## lanthanum calcium tin oxide La2CaSnO6 (R-3, No. 148)
DFT (PBEsol) results
computed smallest direct gap: 4.402 eV

## Al4NP3 (Amm2)
HSE03 results
computed smallest direct gap: 0.282 eV

## LuYTl2Te3S (Pm)
hybrid DFT (HSE06) results
computed smallest direct gap: 1.722 eV

## BaTeF6 (C2/m)
DD-RSH-CAM results
computed smallest direct gap: 8.673 eV

## Ge2SeTe (R3m)
rVV10 results
computed smallest direct gap: 1.112 eV

## tin silicide SnSi2 (I41/amd, No. 141), +1.6% biaxial strain in the (110) plane, other dimensions held
hybrid DFT (HSE06) results
computed smallest direct gap: 0.595 eV

## gallium monosulfide (R-3m, No. 166), -1% uniaxial strain along [11-20]
HSE06+D3(BJ) results
computed smallest direct gap: 2.721 eV
measured: GaS (3-layer polytype, R-3m): band gap = 2.55 eV (film, room-temperature photoluminescence)

## ordered In0.2Al0.8P0.4Sb0.6 (R3m, No. 160), at 4 GPa
hybrid DFT (HSE06) results
computed smallest direct gap: 1.103 eV

## Na2TlPBr6 (R-3, No. 148)
DD-RSH-CAM results
computed smallest direct gap: 3.414 eV

## HfSn3SSe7 (P3m1, No. 156)
r2SCAN+D3(BJ) results
computed smallest direct gap: 1.304 eV

## K2MgGeSe4 (I-42m, No. 121), +3.6% biaxial strain in the (110) plane, other dimensions held
RS-DDH results
computed smallest direct gap: 3.493 eV

## lanthanum scandium nitride LaSc3N4 (P-43m, No. 215), on the lattice of YSc3N4
hybrid DFT (HSE06) results
computed smallest direct gap: 3.235 eV

## KO (P-6m2)
SCAN results
computed smallest direct gap: 2.740 eV

## ordered Sc0.5In0.25Ga0.25N (R-3m, No. 166)
hybrid DFT (HSE06) results
computed smallest direct gap: 3.518 eV

## Hg3ZnTe4 (Amm2), at 2 GPa
HISS results
computed smallest direct gap: 0.843 eV

## MgLa2GeO6 (R-3, No. 148), at 10 GPa
SCAN results
computed smallest direct gap: 5.110 eV